compound; space group; system; method; remark; result; measured
Co3Al(11-20); P-6m2, #187; 7.7 Å film; r²SCAN; -; "density of states within about 0.2 eV of the Fermi level 0.756 states/eV per atom; spin polarisation near the Fermi level -40.64 %; largest spin moment on one atom 2.059 μB"; -
CuBO2; I-42d, #122; -; DD-RSH-CAM; -; "computed widest gap near the Fermi level 5.118 eV; computed gap between filled and empty levels 5.118 eV"; -
Na2PdH4; I4/mmm, #139; -; r²SCAN; -; "lattice constant a 5.272 Å; lattice constant c 6.514 Å"; -
La2PbSnO6; R3; P substituting for O (3-fold site), 1 in 24; vdW-DF-C09; doubtful: it includes the strain energy of another functional's geometry; substitution energy 5.25 eV; -
Ba2Pt5Si; I4mm; In substituting for Si, 1 in 4; r²SCAN; -; density of states within about 0.4 eV of the Fermi level 0.356 states/eV per atom; -
CuHg2BSe3S; P1, #1; -; GGA-PBEsol; -; volume 21.2 Å³/atom; -
RhNiCu4; P4/mmm, #123; -; r²SCAN; -; "density of states within about 0.2 eV of the Fermi level 0.791 states/eV per atom; shear modulus (Hill average) 61.37 GPa; Young's modulus (Hill average) 166.1 GPa; elastic constant C11 265.4 GPa; elastic constant C12 137.2 GPa; elastic constant C13 171.8 GPa"; -
GdTlS2; R-3m; P substituting for S, 7.14% P; GGA-PBEsol; doubtful; "net spin moment of the cell 48.52 μB; largest spin moment on one atom 6.920 μB"; -
Zr2TiCu(110); P4/mmm, #123; 6.5 Å film; HSE; -; work function 3.78 eV; -
Zr3NbO; Pm-3m, #221; -; r2SCAN+SOC; -; density of states within about 0.4 eV of the Fermi level 0.773 states/eV per atom; -
TaWMo(100); I4mm, #107; 12.7 Å film; PET-OMAD-S (machine-learned potential); -; surface energy 3.73 J/m2; -
Li3Ba2TaN4; C2/c, #15; -; MS0; -; hole mass (harmonic mean over directions) 1.723 m_e; -
Sr2Mn2OSe2F2; I4/mmm, #139; S_{Se} defect, 1 in 8; GGA-PBEsol; -; substitution energy -0.25 eV; -
W2B; I4/mcm, #140; Fe_{W} defect, 6.25% Fe; HISS; -; "density of states within about 0.4 eV of the Fermi level 0.336 states/eV per atom; spin polarisation near the Fermi level -0.51 %; net spin moment of the cell 2.55 μB; largest spin moment on one atom 3.100 μB"; -
NiAuIn2(11-20); P-3m1, #164; 8.3 Å film; r²SCAN; -; "mean distance to the nearest neighbour 2.581 Å; distance between the film's outermost nuclei 6.156 Å; shortest distance between two atoms 2.557 Å"; -
BaSe2S; P-421m; -; GGA-PBEsol; -; energy of formation -1.07 eV/atom; -
AgInGa2; P4/mmm, #123; Au_{Ag} defect, 1 in 8; r2SCAN+SOC; -; density of states within about 0.4 eV of the Fermi level 0.344 states/eV per atom; -
AuAg4Sn; -; slab cut parallel to the (010) plane, about 9 Å thick (on the ordered crystal's own axes), with In for the outermost Sn; GGA-PBEsol; -; density of states within about 0.2 eV of the Fermi level 0.398 states/eV per atom; -
ZrSn4S7Se3; P3m1, #156; I_{Se} defect (site 1 of 3), 1 in 9; HSE06+D3(BJ); doubtful; "computed widest gap near the Fermi level 0.931 eV; net spin moment of the cell 0.500 μB; largest spin moment on one atom 0.054 μB"; -
Ba2YPdO6; Fm-3m, #225; Sc_{Y} defect, 1 in 4; GGA-PBEsol; -; substitution energy 0.03 eV; -
ScAgGe(11-20); P-6m2, #187; 8.6 Å film; HSE; -; density of states within about 0.2 eV of the Fermi level 0.384 states/eV per atom; -
huanzalaite (MgWO4); -; Nb_{W} defect, 1 in 4; GGA-PBEsol; -; "net spin moment of the cell 0.999 μB; largest spin moment on one atom 0.126 μB"; -
SrAu4CuGa2(10-10); R-3m, #166; 6.3 Å film; GGA-PBEsol; -; work function 4.05 eV; -
Ti3PN(110); Cmcm, #63; 6.0 Å film; r²SCAN; -; surface energy 2.36 J/m2; -
FrCrSe2; -; (11-20) film, about 8 Å thick (on the ordered crystal's own axes); r²SCAN; -; largest spin moment on one atom 3.274 μB; -
Hf2PtSe4S2; Cm, #8; -; r2SCAN+D3(BJ); -; hole mass (harmonic mean over directions) 0.480 m_e; -
WN2; Fd-3m, #227; S_{N} defect, 1 in 16; PET-OMat-S (machine-learned potential); -; substitution energy 0.21 eV; -
MnP-type IrSi; Pnma; (110) surface, 8.4 Å film; DFT-LDA; -; work function 4.93 eV; IrSi (Pnma): work function 5.08 eV (photoemission in UHV)
Sc4BiSe3; I4/mmm; -; MS0; doubtful: it includes the strain energy of another functional's geometry; energy of formation -1.38 eV/atom; -
Sn2InSbSe5; Cmc21; sheet, 2 layers; DFT-LDA; -; computed smallest direct gap 0.846 eV; -
Ba2ZnAl(11-20); R3m, #160; 8.9 Å film; GGA-PBEsol; -; work function 2.70 eV; -
Sr2Au3Ga4Bi; P-4m2, #115; V_{Ga}× defect (site 1 of 3), 30-atom cell; r²SCAN; -; density of states within about 0.4 eV of the Fermi level 0.415 states/eV per atom; -